DFT results

According to RPBE, layered perovskite Sr₂MoO₄ (space group I4/mmm) has a D(E) averaged from about 0.2 eV below to about 0.2 eV above E_F of 0.349 states/eV per atom.
At the PBEsol level, rhombohedral In₃ScO₆ (space group R3) shows a mass density of 6.449 g cm⁻³, a mean nearest-neighbour (NN) spacing of 2.104 Å, a cell length a of 5.464 Å, a c-axis lattice parameter of 14.50 Å and a ⟨d⟩ from the Sc site to its 6 NNs of 2.129 Å.
At the WC level, Ni3B (space group Pnma) shows a D(E) averaged from about 0.4 eV below to about 0.4 eV above E_F of 0.900 states/eV per atom.
At the PET-OMAD-S (machine-learned potential) level, tetragonal NiGaZn₂ (space group P4/mmm) (biaxially strained by +1% in the (001) plane) shows a V/N of 14 Å^3/atom.
According to r2SCAN, cotunnite (PbCl2) (space group Pnma) has a maximum first-shell bond length around chlorine of 3.123 Å.
At the PBE level, orthorhombic Zr₃TiO₈ (space group Amm2) shows a cell length a of 3.582 Å, a b-axis length of 7.111 Å, a c-axis lattice parameter of 10.61 Å, a mass density of 5.526 g cm⁻³ and a mean nearest-neighbour (NN) spacing of 2.006 Å.
According to PBE, a sheet of V2O5 (remark: doubtful) has a directionally averaged hole effective mass (harmonic mean) of 4.250 mₑ.
At the LDA level, tetragonal Pb₂TiSnO₆ (space group I4mm) (biaxially strained by +0.8% in the (001) plane) shows a calculated energy gap of 2.3 eV.
At the PBE+D3(BJ) level, hexagonal strontia (SrO) (space group P6₃/mmc) shows a calculated energy gap of 3.1 eV. When SrO (rocksalt, Fm-3m) is measured, the band gap is 6.1 eV (powder, O K-edge XES and XAS).
According to rigid-ion Morse (force field), rhombohedral Mn₂ZrTiO₆ (space group R3) (remark: not the ground state) has a bulk elastic modulus of 139 GPa.
At the rev-vdW-DF2 level, Hf2Sn2S5Se3 (space group Pm) shows a formation energy per atom of -1.0 eV per atom.
According to PBEsol, Zr2Cr2WRe (space group C2/m) has a ⟨d⟩ from the Cr site to its 6 NNs of 2.569 Å.
According to PBE, fluorite-type PtAl2 (space group Fm-3m) has an elastic-constant Debye temperature T_D of 287.8 K.
According to MACE-MPA-0 (machine-learned potential), Tl2CO3 (space group P63/mcm) has an elastic modulus C11 of 37.45 GPa, an elastic modulus C12 of 44.90 GPa, an elastic modulus C13 of 25.07 GPa, an elastic modulus C33 of 44.22 GPa and an elastic modulus C44 of 7.73 GPa.
According to PBE0@PBE, rhombohedral lithium bismuthate (LiBiO₃) (space group R-3c) (biaxially strained by +1% in the (0001) plane) has a calculated minimum direct band gap of 2.119 eV. Experimentally, unstrained LiBiO3 (Pccn) has an optical gap of 1.7 eV (diffuse reflectance).
At the r2SCAN level, cubic NaMn₇O₁₂ (space group Im-3) shows a magnetic moment per atom of 1.3 μ_B/atom.
According to PET-MAD-S 1.6 (machine-learned potential), rhombohedral SnGeSi₁₂ (space group R3m) (biaxially strained by +1.5% in the (0001) plane) has a strain energy of 5.431 meV per atom and an average in-plane stress (tensile positive) of 2.639 GPa.
According to LAK, cubic Sr₂MgIrO₆ (space group Fm-3m) has a D(E) averaged from about 0.2 eV below to about 0.2 eV above E_F of 0.706 states/eV per atom.
According to PBE, zinc-blende NbN (space group F-43m) has a D(E) averaged from about 0.2 eV below to about 0.2 eV above E_F of 0.728 states/eV per atom, an average electron speed at the Fermi level of 3.516 10⁵ m/s and a total-energy difference E − E_P63/mmc of 402.1 meV per atom.
At the PET-OMat-S (machine-learned potential) level, KSrAl7Ge (space group P4mm) shows a lowest zone-center optical phonon frequency (negative if imaginary) of 31.80 1/cm.
According to rVV10, SnGeSeTe (space group R3m) has a V/N of 29 Å^3/atom.
At the SevenNet-0 (machine-learned potential) level, tetragonal HfTiSi₂O₈ (space group I-4) shows a formation energy per atom of -2.9 eV per atom.
According to PBE, Ti2PdNiSi4 (space group Pm) (at 4.5 GPa) has a calculated energy gap of 0.0 eV.
According to SevenNet-0 (machine-learned potential), kesterite-type copper zinc tin sulfide (-1.5% axial strain in the [001] direction) has a V/N of 20 Å^3/atom. In the lab, unstrained Cu2ZnSnS4 (I-4) shows a volume of 20.02 Å³/atom (293 K, diffraction).